LiO3Ta (Cmcm) by hybrid DFT (HSE06) => computed band gap 5.26 eV; vs observed: LiO3Ta (R3c): band gap 4.7 eV
AlN5Sc4 (I4/mmm) by SevenNet-l3i5 (machine-learned potential) => elastic constant C44 151.3 GPa, Poisson's ratio (Hill average) 0.226, longitudinal speed of sound in a polycrystal 9.697 km/s, transverse speed of sound in a polycrystal 5.768 km/s, elastic Debye temperature 854.9 K
GaSSeTl (P3m1) by PBE+D3(BJ)-ATM => formation energy -0.35 eV per atom
inverse perovskite InNSc3, -1.5% biaxial strain in the (001) plane by DFT-PBE => computed band gap 0.00 eV
S4SnTi (P-3m1) by PBE+D3(BJ) => lattice constant a 3.530 Å, lattice constant c 11.36 Å, density 3.992 g/cm³, mean distance to the nearest neighbour 2.497 Å
Sr2CaHf2O7 (I4mm) by DFT-PBE => formation energy -3.26 eV per atom
AlO6TiY2 (Fm-3m) by PET-OMat-S (machine-learned potential) (remark: without LO-TO splitting) => highest zone-center phonon 819 cm⁻¹
rock-salt SnTe (Fm-3m) by PBE+SOC (remark: doubtful: the gap is so narrow that the bands may be crossed or inverted) => computed smallest direct gap 0.056 eV; vs observed: band gap 0.18 eV (NaCl type, at L)
rutile F2Mn (P4_2/mnm) by DFT-PBEsol => volume 12.9 Å³ per atom; vs observed: volume 13.10 Å³/atom (diffraction)
CdO6Sn2Zn (R3), +1.2% uniaxial strain along [0001] by DFT (LDA) => energy relative to the unstrained cell 0.641 meV/atom, uniaxial stress, positive in tension 1.741 GPa
Zr3Si5C8 (P-4) by HSE06@PBE => computed smallest direct gap 1.152 eV
Ga3InSSe3 (P3m1) by PBE+D3(BJ) => volume 24.8 Å³ per atom
PbZn3S4 (P3m1) by DFT (r2SCAN) => mean electronic relative permittivity 6.231, long-wavelength refractive index (mean over directions) 2.496
GeNb3Si3Ta (Pm) by DFT-PBEsol (remark: doubtful: the cells may differ in a second way, such as a distortion that only some of them made, so their differences needn't come from the stated change) => density of states within about 0.2 eV of the Fermi level 0.458 states/eV per atom
MnO6PbSr2 (P-3m1) by PBE0 (remark: not the ground state) => largest spin moment on one atom 2.624 μB
SiO2 (P6222), -2.4% uniaxial strain along [1-100] by DFT-PBEsol => volume 13.7 Å³ per atom; vs observed: unstrained SiO2 (P6222): volume 13.23 Å³/atom (diffraction)
KO6ScSn2 (Amm2), on the lattice of KScTi2O6 by DFT-PBEsol => hole mass (harmonic mean over directions) 1.537 m_e
Li4AsCl (R-3m) by WC => electron effective mass 0.21 electron masses
Ti3TaCo12 (R-3m), +2.4% biaxial strain in the (0001) plane, other dimensions held by optB86b-vdW => density of states within about 0.4 eV of the Fermi level 1.280 states/eV per atom
SeTe7WZr3 (Pm) by rev-vdW-DF2 => formation energy -0.63 eV per atom
Cu2Gd5In3 (Cmcm) by PBE+U => formation energy -0.30 eV per atom
Ru2Si2Y (I4/mmm) by DFT-PBE => density of states within about 0.2 eV of the Fermi level 0.502 states/eV per atom
Si (C2/m), at 10 GPa by DFT-PBEsol => volume 14.0 Å³ per atom; vs observed: Si (Fd-3m) at ambient pressure: volume 20.02 Å³/atom (300 K, diffraction)
SnSi3CGe3 (Pmm2), -1.2% biaxial strain in the (001) plane by DFT-PBEsol => volume 18.8 Å³ per atom